Computed values

| compound | symmetry | system | method | remark | result | experiment |
|---|---|---|---|---|---|---|
| Pt2PdFe9 intermetallic | P4/mmm, No. 123 | -0.5% uniaxial strain along [001] | PET-OMat-S (machine-learned potential) | - | volume 13.0 Å^3/atom | - |
| MgNbRuAl | F-43m | - | PET-OMat-S (machine-learned potential) | - | lowest optical-branch frequency at the BZ center (negative for an imaginary mode) 180.3 cm^-1 | - |
| Sn3Pb3STe5 | Cm | -1.6% biaxial strain in the (001) plane | HSE06 hybrid DFT | - | longest Sn–neighbour distance in the first coordination sphere 3.677 angstrom; strain perpendicular to the (001) plane 0.998 % | - |
| Rh5Pt3 intermetallic | I-4m2, No. 119 | - | DFT (PBEsol) | - | volume 14.0 Å^3/atom | - |
| FeCo | Pnma | - | HSE06 hybrid DFT | - | total magnetic moment per atom 2.48 μB/atom | FeCo (Pm-3m): saturation moment per atom = 2.42 μB (ordered alloy) |
| Al3BN4 | P-6m2 | - | r2SCAN meta-GGA | doubtful | c 8.275 angstrom | - |
| SiGe4C3 | I-42m, No. 121 | - | LDA+SOC | - | calculated E_g^dir 0.349 eV | - |
| Sn3Si3C4Ge2 | P3m1, No. 156 | - | r2SCAN+rVV10 | - | a 3.359 angstrom; c 20.53 angstrom; mass per unit volume 5.244 g cm⁻³; mean nearest-neighbor separation 2.065 angstrom; shortest bond length from Sn to its first coordination sphere 2.087 angstrom; longest Sn–neighbour distance in the first coordination sphere 2.263 angstrom | - |
| cubic strontium zirconate | - | - | MACE-MPA-0 (machine-learned potential) | - | volume 14.8 Å^3/atom | SrZrO3 (Pnma): volume = 13.79 Å³/atom (diffraction) |
| La8P4Se2S | C2/m, No. 12 | -1.6% uniaxial strain along [010] | HSE06 hybrid DFT | - | calculated VBM–CBM gap 0.00 eV | - |
| IrPTe | P2_1/c, No. 14 | - | mBEEF | - | hole effective mass (harmonic mean over directions) 0.340 m_0 | - |
| CeZnMg intermetallic | P6_3/mmc, No. 194 | - | SevenNet-l3i5 (machine-learned potential) | - | lowest optical-branch frequency at the BZ center (negative for an imaginary mode) 71.05 cm^-1 | - |
| Pt3CoGeSi3 | Pm, No. 6 | -0.8% biaxial strain in the (010) plane | r2SCAN meta-GGA | - | density of states within about 0.2 eV of the Fermi energy 0.266 states/eV per atom; strain energy 1.527 meV/atom; mean biaxial stress (tension positive) -2.141 GPa | - |
| Pd7Ge2Si2 | P3m1, No. 156 | - | r2SCAN meta-GGA | - | density of states within about 0.4 eV of the Fermi energy 0.311 states/eV per atom | - |
| RbInS2 (rubidium indium sulfide) | R-3m, No. 166 | on the lattice of RbRhS2 | PET-OMat-S (machine-learned potential) | - | Hill-averaged shear modulus G_H 36.23 GPa; Young's modulus (Voigt–Reuss–Hill average) 96.90 GPa; second-order elastic constant C11 143.3 GPa; second-order elastic constant C12 68.05 GPa; second-order elastic constant C13 80.90 GPa; second-order elastic constant C33 148.8 GPa | - |
| HfBa2GeO6 | P4/mmm, No. 123 | - | SevenNet-l3i5 (machine-learned potential) | - | second-order elastic constant C44 106.5 GPa; Poisson's ratio ν_H in the Hill approximation 0.229; speed of sound (longitudinal, polycrystalline) 6.170 km/s; shear sound speed (polycrystalline) 3.659 km/s; Debye temperature from elastic constants 503.4 K | - |
| MgMnCu2N (magnesium manganese copper nitride) | P4/mmm, No. 123 | - | LAK | not the ground state; doubtful | volume 13.1 Å^3/atom | - |
| Gd3Pd3AlGa2 intermetallic | Amm2, No. 38 | - | PET-OMat-S (machine-learned potential) | without LO-TO splitting | highest phonon wavenumber at q = 0 (without LO–TO splitting) 236 cm^-1 | - |
| Ti3Si5Ge | C2, No. 5 | - | r2SCAN meta-GGA | - | volume 14.3 Å^3/atom | - |
| Ag6AsPS8 | Pm, No. 6 | on the lattice of Ag6AsPSe8 | GW (G₀W₀@r2SCAN) | - | calculated E_g^dir 1.640 eV | - |
| Zr3Ru2Cu intermetallic | Cmmm, No. 65 | - | PET-OMat-S (machine-learned potential) | without LO-TO splitting | highest phonon wavenumber at q = 0 (without LO–TO splitting) 213 cm^-1 | - |
| Li2ZnTi3O8 (lithium zinc titanium oxide) | P2_13, No. 198 | -1.6% biaxial strain in the (001) plane | r2SCAN meta-GGA | - | mass per unit volume 4.070 g cm⁻³; mean nearest-neighbor separation 1.909 angstrom; shortest bond length from Ti to its first coordination sphere 1.853 angstrom; longest Ti–neighbour distance in the first coordination sphere 2.089 angstrom; strain perpendicular to the (001) plane 1.693 % | unstrained Li2ZnTi3O8 (ordered spinel, P4332): density = 3.97 g/cm³ (X-ray density) |
| C2As2F12N2Te4 | P2_1/c, No. 14 | at 0.5 GPa | HSE06+D3 | - | volume 18.5 Å^3/atom | - |
| FeRh2In | Pm-3m | - | SOGGA | doubtful: it includes the strain energy of another functional's geometry | heat of formation -0.19 eV per atom | - |
| Ni3Ag5 intermetallic | Cmmm, No. 65 | spins ferromagnetic | DFT (PBEsol) | - | heat of formation 0.23 eV per atom | - |
| WCr2PtC (tungsten chromium platinum carbide) | P4/mmm, No. 123 | +1% biaxial strain in the (001) plane, other dimensions held | r2SCAN meta-GGA | - | density of states within about 0.4 eV of the Fermi energy 0.692 states/eV per atom; maximum atom-resolved spin moment 1.975 Bohr magnetons; strain energy 4.264 meV/atom; mean biaxial stress (tension positive) 5.072 GPa | - |
| Ge2Sb2Se5 | Cm | +1.5% uniaxial strain along [100], other dimensions held | HSE06 hybrid DFT | doubtful: the cells may differ in a second way, such as a distortion that only some of them made, so their differences needn't come from the stated change | calculated E_g^dir 0.352 eV | - |
| SnGe2S4Te2 | Cm, No. 8 | - | MS-PBEl | - | density of states within about 0.2 eV of the Fermi energy 0.193 states/eV per atom | - |
| Ti5Ag3 intermetallic | P4/mmm, No. 123 | - | HSE06 hybrid DFT | - | total magnetic moment per atom 0.17 μB/atom | - |
| MoCs2Br5I | I4mm, No. 107 | -1.5% biaxial strain in the (001) plane | HSE06 hybrid DFT | doubtful: the run may have ended in a false, metastable or unconverged electronic or spin state | calculated VBM–CBM gap 0.00 eV | - |
| CuHf intermetallic | Pm-3m, No. 221 | - | DFT (PBEsol) | - | density of states within about 0.2 eV of the Fermi energy 1.441 states/eV per atom; mean carrier speed at the Fermi energy 2.593 10⁵ m/s; near-E_F spin polarization 1.24 %; maximum atom-resolved spin moment 0.067 Bohr magnetons; Hill-averaged shear modulus G_H 29.40 GPa; Young's modulus (Voigt–Reuss–Hill average) 82.51 GPa | - |
| B2PAs | P3m1, No. 156 | -2.4% biaxial strain in the (0001) plane | PET-OMat-S (machine-learned potential) | - | strain energy 18.96 meV/atom; mean biaxial stress (tension positive) -10.24 GPa | - |